Calculated properties

[DFT-r2SCAN] TaCo₂P₂ [P-3m1, no. 164], lattice parameters set to ZrCo₂P₂ values: e-ph resistivity at 300 K (I ∥ ab) = 33.64 μΩ-cm, c-axis ρe-ph at 300 K = 24.82 μΩ-cm, electron-phonon coupling strength λ = 0.407, average distance an electron travels between collisions at 300 K = 4.898 nm
[optB88-vdW] SrTiN₂ [P4/nmm, no. 129]: calculated bandgap = 0.8 eV [measured: band gap = 1.63 eV (polycrystal, optical absorption edge)]
[DFT-HSE06] BaInGa₃ [I-4m2, no. 119], (001) biaxial strain, ε∥ = +3%, ε⊥ = 0: density of states within about 0.2 eV of the Fermi energy = 0.251 states/eV per atom, E(ε) − E(0) = 13.16 meV atom⁻¹, mean biaxial stress (tension positive) = 2.752 GPa
[N12] BaV₂O₆ (barium metavanadate) [C222, no. 21]: formation energy = -2.5 eV/atom [measured: formation enthalpy = -2280 kJ/mol (298 K, thermochemical tables)]
[RPA@r2SCAN] HfRhCuSi₂ [I-4m2, no. 119]: formation energy = -0.6 eV/atom
[DFT-PBEsol] SiC (silicon carbide) [P4₂/mnm, no. 136]: calculated bandgap = 1.9 eV [measured: SiC (phase not stated): band gap = 3.0 eV (indirect, at low temperature)]
[r2SCAN+D3(BJ)-ATM] ZrTiS₆ [Pm, no. 6], +3.6% shear deformation between [010] and [001]: E(ε) − E(0) = 1.468 meV atom⁻¹, shear stress τ = 0.649 GPa
[DFT-r2SCAN] In₄P₂AsSb [P3m1, no. 156]: lattice constant a = 4.313 Å, c lattice constant = 14.24 Å, theoretical density = 5.199 g/cm3, average nearest-neighbor distance = 2.610 Å
[rMGGAC] RbAuC₂ [P4/mmm, no. 123], -4.5% strain along the [001] axis, no transverse cell relaxation: calculated lowest direct bandgap = 2.079 eV
[PBEsol0] Mg₂CdO₃ [I4/mmm, no. 139]: atomic volume = 11 Å³ per atom
[DFT-r2SCAN] Ba₃Lu₄O₉ [R32, no. 155], (0001) biaxial strain, ε = +2%: atomic volume = 17 Å³ per atom [measured: unstrained Ba3Lu4O9 (R3): volume = 16.24 Å³/atom (diffraction)]
[DD-r2SCANH] LiF [Fm-3m]: calculated bandgap = 15.5 eV [measured: band gap = 13.6 eV (direct)]